Simulation summary

Formula & Symmetry & Case & Functional & Remark & Result & measured \\
\hline
Sc₂AlIn & Fm3̄m, #225 & - & BEEF-vdW & - & elastic constant C44 66.44 GPa; Poisson's ratio (Hill average) 0.333 & - \\
BaS (barium sulphide) & P6₃/mmc, #194 & - & PBEsol & - & shear modulus (Hill average) 23.19 GPa; Young's modulus (Hill average) 59.36 GPa; elastic constant C11 67.29 GPa; elastic constant C12 33.97 GPa; elastic constant C13 25.77 GPa & - \\
CoPt₃O₆ & Cmmm, #65 & at 4 GPa & MS1 & not the ground state & largest spin moment on one atom 2.706 μB & - \\
Ga₂AsSb & Cm, #8 & uniaxial ε_[100] = +3%, ε⊥ = 0 & r2SCAN & - & mean distance to the nearest neighbour 2.530 Å; shortest distance from Sb to its first shell of neighbours 2.631 Å; longest distance from Sb to its first shell of neighbours 2.686 Å & - \\
MgO & Fm-3m & +1.5% uniaxial strain along [111] & PBEsol & - & energy relative to the unstrained cell 2.139 meV/atom; uniaxial stress, positive in tension 4.954 GPa & - \\
PbO (lead monoxide) & Pnma, #62 & -3% biaxial strain parallel to (100), zero out-of-plane strain & HSE06 & - & calculated smallest direct gap 2.566 eV & unstrained PbO (P4/nmm): smallest direct gap 2.84 eV (300 K, optical absorption) \\
Li2GeF6 & P-31m & - & PBEsol & - & static dielectric constant 7.7 & - \\
AuRhSe2 & R-3m & - & PBEsol & - & formation energy -0.26 eV/atom & - \\
La₄AsPI₄ & C2/m, #12 & - & rVV10 & without LO-TO splitting & highest zone-center phonon frequency 247 cm-1 & - \\
LaPdCuZn & R3m, #160 & ε_biax = -1.2% in the (112̄0) plane & HISS & - & calculated band gap 0.00 eV & - \\
YNi₃Au₂ & P6/mmm, #191 & using the YNi₃Cu₂ cell parameters & PBEsol & - & lowest optical phonon at the zone centre (negative if imaginary) 16.14 cm⁻¹ & - \\
MgGaScSe₂Te₂ & C2, #5 & - & HISS & - & calculated band gap 1.94 eV & - \\
Zr₂TiPt & P4/mmm, #123 & using the Zr₂TiNi cell parameters & r2SCAN & - & density of states within about 0.2 eV of the Fermi level 0.866 states/eV per atom; mean Fermi velocity 3.035 10⁵ m/s & - \\
Mg₆In₂O & P4/mmm, #123 & - & PBEsol & doubtful: the average over energy may be far from the value at the Fermi level itself, and can even change the other way & density of states within about 0.2 eV of the Fermi level 0.305 states/eV per atom & - \\
Ir₄Tl₄AlB & C2/m, #12 & - & BEEF-vdW & - & density of states within about 0.2 eV of the Fermi level 0.396 states/eV per atom & - \\
KTe & P63/mmc & - & PET-OMat-S (machine-learned potential) & without LO-TO splitting & highest zone-center phonon frequency 164 cm-1 & - \\